cubic Ba2IrNbO6 in Fm-3m was studied in SevenNet-l3i5 (machine-learned potential), where its enthalpy of formation equals -2.26 eV per atom.
rhombohedral BiGe2NbO6 in R3 was studied in mBJ, where its calculated band gap equals 2.05 eV.
monoclinic AuSr2Zn in P2_1/m (-0.75% biaxial strain in the (001) plane) was studied in DFT (r2SCAN), where its mean atomic volume equals 30.2 Å³ per atom.
Ba4TiRuO8 in Cmmm (-1.5% uniaxial strain along [010], other dimensions held) was studied in DFT (PBEsol), where its calculated band gap equals 0.00 eV.
Within DFT (PBEsol), monoclinic Ag7Cu in C2/m is found to have a mean atomic volume of 16.0 Å³ per atom.
Within DFT (r2SCAN), tetragonal Ag3BiSe4 in I-42m (-2.4% biaxial strain in the (001) plane) is found to have an a of 5.957 angstrom, a unit-cell parameter c of 12.62 angstrom, a ρ of 6.290 g cm⁻³, a ⟨dNN⟩ of 2.620 angstrom, a shortest Se nearest-neighbour distance of 2.607 angstrom and a largest Se–ligand distance in the first coordination shell of 2.709 angstrom.
C10H7Cl2NO3S in P-1 was studied in rVV10, where its enthalpy of formation equals -0.31 eV per atom.
tetragonal Al2BiLaO6 in P4/mmm (on the lattice of LaLuAl2O6) was studied in hybrid DFT (HSE06), where its calculated minimum direct energy gap equals 4.680 eV.
monoclinic N5Nb3TaV in Cm (-2% biaxial strain in the (001) plane) was studied in DFT (PBEsol), where its mean atomic volume equals 10.0 Å³ per atom.
Within DFT (PBEsol), monoclinic Fe2La4OsRhSi8 in Cm (+1% biaxial strain in the (001) plane) is found to have a mean atomic volume of 18.3 Å³ per atom.
triclinic C6H10Cl4N4Pd in P-1 was studied in r²SCAN+D3(BJ) (remark: doubtful), where its electron band mass equals 2.39 m_0.
rhombohedral S6Sb2V in R3 was studied in rev-vdW-DF2, where its mean atomic volume equals 22.8 Å³ per atom.
Within PET-MAD-S 1.6+D3(BJ) (machine-learned potential), triclinic C36H30N4 in P-1 (remark: doubtful: the cell isn't fully relaxed; without LO-TO splitting) is found to have a top zone-centre optical mode of 3218 cm^-1.
Within hybrid DFT (HSE06), tetragonal AgHfTi in I4mm is found to have an electronic density of states near the Fermi level (within about 0.2 eV) of 0.307 states/eV per atom and a mean Fermi speed of 5.678 10⁵ m/s.
Within DFT (r2SCAN), trigonal Ba2InLi6 in P-3m1 (+3% uniaxial strain along [0001]) (remark: doubtful: the k-mesh, or the interpolation on it, may be too coarse) is found to have a ⟨dNN⟩ of 3.170 angstrom and a shortest Li nearest-neighbour distance of 3.045 angstrom.
Measurements on CaIrO6Sr2 (P21/c) find an ordered moment of 1.33 μB (powder, for Ir, neutron diffraction). Within DFT (LDA), monoclinic CaIrO6Sr2 in P2_1/c (remark: not the ground state; doubtful: differences from other cells or methods may come from unequal k-meshes, smearings or other settings) is found to have a maximum local spin moment of 1.135 Bohr magnetons.
Within hybrid DFT (HSE06), ZnPbO3 in R32 (R32 order with 57% unlike pairs) is found to have a mean atomic volume of 12.3 Å³ per atom.
Within mBEEF, tetragonal AlAu3Mn2 in P4mm is found to have a total magnetic moment per atom of 1.44 μB/atom.
orthorhombic B4NbTi2 in Immm was studied in MS0, where its enthalpy of formation equals -0.86 eV per atom.
tetragonal GeTaY in P4/nmm was studied in hybrid DFT (HSE06), where its C44 equals 70.90 GPa and its Hill-averaged Poisson ratio equals 0.294.
Within HSE06+D3, CSe2 in P42/mnm (remark: doubtful) is found to have a harmonic mean of the directional hole effective masses of 0.908 m_0.
rhombohedral Al7N2P2Sb3 in R3m was studied in PET-OMat-S (machine-learned potential), where its enthalpy of formation equals -0.21 eV per atom.
Within EAM (force field), monoclinic CuFeNi2Pt in Cm (R3m order with 40% unlike pairs) is found to have a mean atomic volume of 11.9 Å³ per atom.
Within DFT (r2SCAN), monoclinic Al6As5Sb in Pm is found to have a photon energy at which the absorption coefficient reaches 10 μm⁻¹ of 3.037 eV, an optical reflectivity at a wavelength of 589 nm of 29.11 %, a refractive index at 589 nm of 3.344, a k (589 nm) of 0.020, a refractive index at 193 nm of 1.302 and a k (193 nm) of 2.720.
tetragonal HfPd in P4/nmm (+1.5% biaxial strain in the (110) plane) was studied in hybrid DFT (HSE06), where its calculated band gap equals 0.00 eV.
As measured, B4CCl6O (R3m) has a volume of 22.69 Å³/atom (292 K, diffraction). Within rev-vdW-DF2, rhombohedral B4CCl6O in R3m is found to have a mean atomic volume of 21.2 Å³ per atom.
Within DFT (PBEsol), tetragonal O2Si in I4_1/amd (+0.5% uniaxial strain along [100]) is found to have a strain energy per atom of 0.178 meV atom⁻¹ and a longitudinal stress in uniaxial tension (+) or compression (−) of 0.569 GPa.
Within PET-OMat-S (machine-learned potential), cubic FeInRuV in F-43m is found to have a mean atomic volume of 14.4 Å³ per atom.
Experimentally, unstrained BaO3Zr (perovskite, Pm-3m) has a static permittivity of 43 (298 K). cubic perovskite BaO3Zr (-2% biaxial strain in the (110) plane) was studied in DFT (r2SCAN) (remark: doubtful: two programs disagree under PBEsol), where its static dielectric constant κ equals 51.3.
Within HISS, monoclinic C5FeO5 in C2/c is found to have a calculated band gap of 5.35 eV.
Rb2TlAs in Amm2 (on the lattice of Cs2TlAs) was studied in DFT (PBEsol), where its K0 equals 9 GPa.
rhombohedral BiFeO3 in R3c (+5.4% shear strain between [0001] and [11-20]) was studied in hybrid DFT (HSE06) (remark: doubtful: two programs disagree under PBEsol), where its harmonic mean of the directional hole effective masses equals 1.598 m_0.